Calculated properties

Q: What does rVV10 give for zirconium diselenide [P6$_{3}$mc, #186]?
A: The incompressibility is 35 GPa.

Task: estimate the r2SCAN meta-GGA result for SnCa$_{2}$SiP$_{4}$ [I$\bar{4}$, #82] (on the lattice of Cd2SnSiP4) (remark: doubtful).
Answer: harmonic mean of the directional hole effective masses 1.578 m_e

Q: What does HSE06 hybrid DFT give for LuPrSe$_{3}$ [Cmcm, #63]?
A: The calculated band gap E$_{g}$ is 0.96 eV.
Measurements on LuPrSe3 (Cmcm) find an optical gap of 1.56 eV (at an unstated temperature, by diffuse reflectance).

Q: What does DFT (PBEsol) give for YLiCs$_{2}$I$_{6}$ [Fm$\bar{3}$m, #225] (-1% uniaxial strain along [110])?
A: The atomic volume is 40.8 Å³ per atom.

Q: What does WC give for Ni$_{2}$ZrSc$_{3}$ [P4/mmm, #123]?
A: The electronic DOS in a window of about ±0.2 eV centered on the Fermi energy is 1.105 states/eV per atom.

Task: estimate the r2SCAN meta-GGA result for InCdRbCl$_{6}$ [P312, #149] (remark: doubtful).
Answer: harmonic mean of the directional hole effective masses 7.478 m_e

Task: estimate the PET-OMat-S (machine-learned potential) result for Ni2RuTaO6 [R3].
Answer: frequency of the lowest Γ-point optical mode (negative values denote imaginary frequencies) 134.0 cm⁻¹

Task: estimate the HSE06 hybrid DFT result for Ti$_{2}$Hf$_{3}$O$_{10}$ [R$\bar{3}$m, #166] (remark: doubtful: it includes the strain energy of another functional's geometry).
Answer: formation energy -3.36 eV per atom

Task: estimate the DFT (PBEsol) result for WAu$_{2}$Se [R$\bar{3}$m, #166].
Answer: formation energy 0.79 eV per atom

Q: What does DFT (PBEsol) give for ZnCaBaSe$_{3}$ [P1, #1] (P1 order with 61% unlike pairs)?
A: The formation energy is -1.55 eV per atom.

Q: What does HSE06 hybrid DFT give for AgY [Cmcm, #63]?
A: The electronic DOS in a window of about ±0.2 eV centered on the Fermi energy is 0.639 states/eV per atom, the average Fermi velocity is 3.726 10⁵ m/s, the Voigt–Reuss–Hill shear modulus is 15.00 GPa, the Hill-averaged Young's modulus is 41.60 GPa, the ν$_{H}$ is 0.387 and the v$_{L}$ (polycrystal) is 3.522 km s⁻¹.

Q: What does evGW0@r²SCAN give for CaFe2O4-type calcium gallate?
A: The calculated lowest direct band-gap energy E$_{dir}$ is 5.658 eV.

Q: What does DFT (PBEsol) give for Ca$_{2}$Sr$_{2}$SiGe [Imma, #74]?
A: The calculated band gap E$_{g}$ is 0.29 eV.

Q: What does HSE06 hybrid DFT give for Mg5SSeTe3 [R3m] (-2.4% uniaxial strain along [1-100])?
A: The atomic volume is 29.5 Å³ per atom.

Task: estimate the r2SCAN meta-GGA result for Al$_{2}$AgLiSe$_{4}$ [I$\bar{4}$2m, #121].
Answer: Voigt–Reuss–Hill shear modulus 18.20 GPa, Hill-averaged Young's modulus 48.73 GPa, elastic constant C$_{11}$ 68.05 GPa, elastic constant C$_{12}$ 49.88 GPa and elastic constant C$_{13}$ 37.69 GPa

Q: What does MS1 give for Sn$_{2}$CuNiPd$_{4}$ [Pmmm, #47] (remark: doubtful: it includes the strain energy of another functional's geometry)?
A: The formation energy is -0.40 eV per atom.

Q: What does DFT (PBEsol) give for CoMn$_{2}$Ge [P4/mmm, #123] (+3% biaxial strain in the (001) plane)?
A: The unit-cell edge length a is 3.683 angstrom, the lattice parameter c is 3.506 angstrom, the density ρ is 8.430 g/cm³, the mean nearest-neighbour (NN) spacing is 2.542 angstrom, the d$_{min}$(Co–first shell) is 2.542 angstrom and the longest center-to-vertex distance in the Co coordination polyhedron is 2.604 angstrom.

Task: estimate the MACE-MPA-0 (machine-learned potential) result for Ba3SrSi2O8 [Amm2].
Answer: frequency of the lowest Γ-point optical mode (negative values denote imaginary frequencies) -205.7 cm⁻¹

Q: What does DFT (PBEsol) give for Mg$_{7}$S$_{2}$Se$_{2}$Te$_{3}$ [R3m, #160] (-2.25% biaxial strain in the (11-20) plane)?
A: The calculated lowest direct band-gap energy E$_{dir}$ is 1.331 eV.

Task: estimate the DFT (PBEsol) result for IrMg$_{3}$O$_{6}$ [R$\bar{3}$, #148].
Answer: electronic DOS in a window of about ±0.4 eV centered on the Fermi energy 0.618 states/eV per atom

Task: estimate the HSE06 hybrid DFT result for Hg3WN4 [I-42m] (+2% uniaxial strain along [001]).
Answer: calculated lowest direct band-gap energy E$_{dir}$ 1.528 eV

Q: What does DFT-LDA give for Al$_{2}$Li$_{3}$PdZr$_{2}$ [P3m1, #156] (on the lattice of Zr2PdCu3Al2)?
A: The calculated band gap E$_{g}$ is 0.00 eV.

Q: What does MN12-L give for Al$_{4}$Cu$_{2}$AgIr [P3m1, #156]?
A: The calculated band gap E$_{g}$ is 0.00 eV.

Task: estimate the HSE06 hybrid DFT result for In$_{2}$AgSn$_{2}$Co$_{3}$ [R3m, #160] (on the lattice of Co3Ni2AgIn2).
Answer: net spin moment 0.51 Bohr magnetons per atom

Task: estimate the PET-OMat-S (machine-learned potential) result for Ni$_{6}$TaSi [P4/mmm, #123].
Answer: elastic constant C$_{44}$ 121.0 GPa, ν$_{H}$ 0.316, v$_{L}$ (polycrystal) 5.817 km s⁻¹, transverse sound velocity v$_{t}$ of the polycrystalline aggregate 3.015 km s⁻¹ and Debye temperature Θ$_{D}$ from the average sound velocity 444.7 K

Task: estimate the TM result for SO2 [Aea2] (at 2 GPa).
Answer: harmonic mean of the directional hole effective masses 1.737 m_e

Q: What does DFT (PBEsol) give for RhFeMnGe [F$\bar{4}$3m, #216] (-2.4% biaxial strain in the (111) plane, other dimensions held)?
A: The mean nearest-neighbour (NN) spacing is 2.463 angstrom, the d$_{min}$(Fe–first shell) is 2.461 angstrom and the longest center-to-vertex distance in the Fe coordination polyhedron is 2.537 angstrom.

Q: What does r2SCAN meta-GGA give for Ni$_{3}$CoCaO$_{8}$ [R$\bar{3}$m, #166]?
A: The net spin moment is 0.08 Bohr magnetons per atom.

Task: estimate the HSE06 hybrid DFT result for In4AlP3Sb2 [Imm2].
Answer: atomic volume 28.0 Å³ per atom

Q: What does DFT (PBEsol) give for SnNiRhSc [I$\bar{4}$m2, #119] (on the lattice of ScRhPtSn) (remark: doubtful: the average over energy may be far from the value at the Fermi level itself, and can even change the other way)?
A: The electronic DOS in a window of about ±0.2 eV centered on the Fermi energy is 0.665 states/eV per atom.

Q: What does HSE06 hybrid DFT give for AuSrAs [P$\bar{6}$m2, #187] (-1.2% biaxial strain in the (0001) plane)?
A: The electronic DOS in a window of about ±0.2 eV centered on the Fermi energy is 0.175 states/eV per atom, the average Fermi velocity is 4.395 10⁵ m/s, the ΔE vs. the undeformed cell is 4.336 meV per atom and the avg. in-plane stress (+ = tension) is -2.422 GPa.

Q: What does DFT-LDA give for TcCsI$_{6}$ [R$\bar{3}$m, #166]?
A: The frequency of the lowest Γ-point optical mode (negative values denote imaginary frequencies) is -31.39 cm⁻¹.